Calculated properties

Task: estimate the PBEsol result for an atomically thin sheet of HfSSe (bilayer, one layer rotated by 180°, Se directly above S).
Answer: electron affinity (EA) 5.22 eV

Q: What does PBEsol+DMFT give for copper nickel oxide (CuNiO2) (space group #115) (superlattice with 2/2 periodicity)?
A: The long-time d-shell moment in the paramagnet (maximum over sites) is 1.808 μB and the highest instantaneous on-site magnetic moment of the d electrons is 1.862 μB.

Q: What does MS-B86bl give for VCrSnC (space group P-3m1)?
A: The net magnetic moment μ is 0.40 μB per atom.

Q: What does SevenNet-0 (machine-learned potential) give for ordered Zr0.5Ti0.5PtSi2 (space group #12) (superlattice with 2/2 periodicity) (remark: doubtful: it relaxed to a cell whose proportions differ from the given one's by over 8%)?
A: The arithmetic mean of the Voigt and Reuss shear moduli is 28.90 GPa, the Hill Young's modulus EH is 81.38 GPa, the Poisson's ratio (Hill) is 0.408, the longitudinal sound speed in the polycrystalline material is 4.693 km/s, the aggregate shear-wave velocity VS is 1.850 km/s and the θD from elastic constants is 248.9 K.

Task: estimate the HISS result for CaRhGeN (space group #129).
Answer: DOS near EF (about ±0.4 eV) 0.164 states/eV per atom

Task: estimate the r2SCAN result for Pt3Rh3Mg4In2 intermetallic (space group #51) (superlattice with 2/2 periodicity).
Answer: formation energy per atom -0.67 eV per atom

Q: What does r2SCAN give for ordered TlAlPSb0.5As0.5 (space group #6) (superlattice with 2/2 periodicity)?
A: The mass per unit volume is 5.612 g/cc, the average distance from each atom to its closest neighbor is 2.526 angstrom, the unit-cell parameter a is 8.484 angstrom, the unit cell dimension b is 4.194 angstrom, the unit-cell edge length c is 12.00 angstrom and the angle between the a and c axes of the conventional cell is 90.03 deg.

As measured, TiO2 (I41/amd) has a volume of 11.35 Å³/atom (298 K, diffraction).
Q: What does CHGNet 0.3.0 (machine-learned potential) give for anatase TiO2 (space group I41/amd)?
A: The V/N is 11.7 Å³/atom.

Q: What does PBEsol give for TaCu2Pd intermetallic (space group #59)?
A: The formation energy per atom is -0.11 eV per atom.

Q: What does OFR2 give for Ca2AgO3 (space group C2/m) (remark: doubtful: it includes the strain energy of another functional's geometry)?
A: The formation energy per atom is -2.09 eV per atom.

In experiments on GeBr2 (P21/c), the volume is 30.49 Å³/atom (diffraction).
Task: estimate the r²SCAN+rVV10 result for GeBr2 (space group P-3m1).
Answer: V/N 29.0 Å³/atom

Task: estimate the HSE06 result for ordered Cs0.5Rb0.5CuS0.5Se0.5 (space group #8) (superlattice with 2/2 periodicity).
Answer: theoretical band gap 2.78 eV

Q: What does LDA give for a sheet of InGaSe2 (two layers, turned 180°, Se over Se) (remark: doubtful)?
A: The electron affinity (EA) is 4.41 eV.

Q: What does r²SCAN+D4 give for ordered SrAl0.5In0.5Bi2 (space group #123) (superlattice with 1/1 periodicity)?
A: The formation energy per atom is -0.39 eV per atom.

Q: What does vdW-DF2 give for ordered Hf0.5Zr0.5Nb (space group #35)?
A: The DOS near EF (about ±0.4 eV) is 1.621 states/eV per atom.

Q: What does HSE06 give for an atomically thin sheet of SnAt2?
A: The IP is 5.82 eV.

Q: What does SCAN give for WCr2 intermetallic (space group #227)?
A: The theoretical band gap is 0.00 eV.

Q: What does HSE06 give for NbN (space group P-62m)?
A: The DOS near EF (about ±0.4 eV) is 0.113 states/eV per atom.

Q: What does PBEsol give for HoOH (space group F-43m)?
A: The V/N is 11.8 Å³/atom.

Q: What does r2SCAN give for barium germanide (BaGe2) (space group #164)?
A: The reflectance R at λ = 589 nm is 44.24 %, the real refractive index (589 nm) is 3.819, the imaginary refractive index (589 nm) is 2.043, the real refractive index (193 nm) is 0.745 and the imaginary refractive index (193 nm) is 2.159.

Q: What does PBEsol give for Zr6SnPb intermetallic (space group #187) (superlattice with 1/1 periodicity)?
A: The formation energy per atom is -0.32 eV per atom.

Q: What does LDA give for LiSePS (space group #6)?
A: The bulk modulus K is 42 GPa.

Task: estimate the HSE06+D3(BJ) result for ZrSnS2TeSe (space group Pm) (1 + 1 superlattice).
Answer: DOS near EF (about ±0.4 eV) 0.143 states/eV per atom

Q: What does r2SCAN give for cesium scandium cadmium sulfide (CsScCdS3) (space group #63)?
A: The mass per unit volume is 3.958 g/cc, the average distance from each atom to its closest neighbor is 2.679 angstrom, the unit-cell parameter a is 3.975 angstrom, the unit cell dimension b is 15.62 angstrom, the unit-cell edge length c is 10.44 angstrom and the mean separation ⟨d⟩ between scandium and its 6 closest neighbors is 2.688 angstrom.